Calculated properties

[DFT (PBEsol)] Pd₃W₃SiGe₂ [P6̄]: density of electronic states g(E) within roughly 0.4 eV on either side of the Fermi level = 0.614 states/eV per atom
[RPBE] (001) fcc cobalt surface, 8.7-Å-thick slab (remark: doubtful: it includes the strain energy of another functional's geometry): surface energy = 2.18 J/m^2; vs measured: Co (Fm-3m): mean surface energy 2.282 J/m² (high temperature, near melting point)
[MACE-MPA-0 (machine-learned potential)] SnGeSi₂O₈ [C2]: mean atomic volume = 16.8 Å³/atom
[PBE+D3(BJ)] Al₃InAs₄ [Cc]: average electron effective mass = 0.09 m0
[DFT (PBE)] Mg₆P₃BrCl₂ [R32]: average electron effective mass = 0.25 m0
[PBE+D3] AlInN2 [R3m], C substituting for N (next to 3 Al and 1 In), 12.5% C (remark: doubtful): net spin magnetization integrated over the cell = 0.345 μ_B, highest spin moment of any atom = 0.134 μ_B
[PBE+D3] GeSiS₄ [I4̄], Ga atom occupying a Ge lattice site, site fraction 1/5 (remark: doubtful: the moment doesn't fit the electron count, so bands are partly filled on this k-mesh): net spin magnetization integrated over the cell = 0.650 μ_B, highest spin moment of any atom = 0.080 μ_B
[DFT (PBEsol)] L11 PtPd [R-3m], (11-20) surface, 5.5 Å film: surface energy = 2.23 J/m^2
[DFT (PBE)] WZrC₂, slab model of the (112̄0) surface, roughly 9 angstroms thick, using the ordered phase's crystallographic axes, outermost tungsten atoms replaced by vanadium: calculated E_gap = 0.00 eV
[HSEsol] NbTaLiNaO₆ [R3], neutral Ta monovacancy, 40-site supercell: calculated widest DOS gap near the Fermi level E_F = 2.720 eV, calculated energy gap between occupied and unoccupied states = 0.000 eV, net spin magnetization integrated over the cell = 5 μ_B, highest spin moment of any atom = 1.013 μ_B
[DFT (PBEsol)] Hg5SSe2Te2 [R3m], (11-20) surface, 4.4 Å film: ionization potential (IP) = 5.21 eV
[r2SCAN meta-GGA] PdMnGe [P6̄2m]: density of electronic states g(E) within roughly 0.2 eV on either side of the Fermi level = 0.288 states/eV per atom, spin polarization around the Fermi energy = -10.40 %, highest spin moment of any atom = 3.736 μ_B
[DFT (PBE)] ellisite (Tl₃AsS₃): mean atomic volume = 29.2 Å³/atom; vs measured: volume 26.41 Å³/atom (diffraction)
[PET-MAD-S 1.6 (machine-learned potential)] CsCl-type CuSc: isotropic shear modulus μ (Hill approximation) = 40.58 GPa, VRH Young's modulus = 104.6 GPa, elastic stiffness constant C11 = 132.2 GPa, elastic stiffness constant C12 = 57.89 GPa, elastic stiffness constant C44 = 43.03 GPa
[DFT (PBEsol)] Ba3SrNb2O9 [P-3m1]: calculated E_gap = 2.96 eV
[PET-OMat-S (machine-learned potential)] Ni₃CoSi₈ [Pmmm], Cu atom occupying a Ni lattice site (site 1 of 2), site fraction 1/6: substitution energy E_sub = 1.69 eV
[HSE06@PBE] (112̄0) GaInPAs surface [R3m], 8.3-Å-thick slab: ionization potential (IP) = 5.48 eV
[revTPSS] D019 SnMn₃: density of electronic states g(E) within roughly 0.4 eV on either side of the Fermi level = 0.924 states/eV per atom, spin polarization around the Fermi energy = -40.01 %, highest spin moment of any atom = 3.369 μ_B; vs measured: ordered moment 2.54 μB (single crystal, for Mn, single-crystal neutron diffraction at 300 K)
[optB88-vdW] AlGa₄As₅ [Imm2]: mean atomic volume = 24.0 Å³/atom
[rev-vdW-DF2] SnBiSbSe4 [R3m]: a-axis lattice constant = 4.139 Å, length of lattice vector c = 39.60 Å
[DFT (PBE)] BAs (boron arsenide), Si atom occupying a B lattice site in a sheet, site fraction 1/16: net spin magnetization integrated over the cell = 1 μ_B, highest spin moment of any atom = 0.144 μ_B
[DFT (PBE)] rock-salt tantalum carbide [Fm3̄m], O atom occupying a C lattice site, site fraction 1/16 (remark: doubtful: it includes the strain energy of another functional's geometry): substitution energy E_sub = -2.25 eV
[DFT (PBE)] (110) B2 ruthenium aluminide surface, 6.3-Å-thick slab (remark: doubtful: it includes the strain energy of another functional's geometry): surface energy = 2.24 J/m^2
[PBE+D3(BJ)] Sn₂TiS₃Se₃ [R3]: formation energy = -0.64 eV/atom